DFT results

We ran AM05 on cubic spinel cadmium chromite (remark: in its own antiferromagnetic order) and found that its magnetic moment is 0.00 μB/atom.
When fluorite uranium dioxide is calculated with revTPSS, the magnetic moment is 0.67 μB/atom.
We ran rVV10 on fluorite terbium dioxide (remark: for a trivalent lanthanide; 4f moments left out) and found that its magnetic moment is 0.33 μB/atom.
When MnP-type chromium arsenide is calculated with PBE+U, the magnetic moment is 1.57 μB/atom. When CrAs (zincblende, F-43m) is measured, the saturation moment per atom is 1.5 μB (film, 300 K, epitaxial on GaAs(001), field in plane, SQUID magnetometry).
When the europium indium phosphide Eu3In2P4 [Pnnm, orthorhombic] is calculated with HSE06+D3, the magnetic moment is 2.33 μB/atom.
We ran r²SCANh on intermetallic Fe2MnGa [Fm-3m, cubic] (remark: in its own antiferromagnetic order) and found that its magnetic moment is 0.00 μB/atom.
When cubic Laves phase LuFe2 is calculated with optB86b-vdW, the magnetic moment is 0.96 μB/atom. In experiments on it, the saturation moment per atom is 0.967 μB.
We ran OFR2 on chromium aluminum carbide MAX phase [P6_3/mmc, hexagonal] (remark: in its own antiferromagnetic order) and found that its magnetic moment is 0.00 μB/atom.
When beta-tungsten oxide (W10O29) is calculated with r²SCAN0, the magnetic moment is 0.00 μB/atom.
We ran revPBE+D3 on CrBr3 [R-3] (remark: D3 may have made this false) and found that its magnetic moment is 0.75 μB/atom. Measurements on it find a saturation moment per atom of 0.75 μB (BiI3 type, saturation magnetization, easy axis c).
When marcasite chromium diantimonide is calculated with r²SCAN+D4 (remark: in its own antiferromagnetic order), the magnetic moment is 0.00 μB/atom. Measurements on CrSb2 (I4/mcm) find a saturation moment per atom of 0.4 μB (saturation moment).
We ran HSE06 hybrid DFT on HfAu2 [I4/mmm] and found that its magnetic moment is 0.00 μB/atom.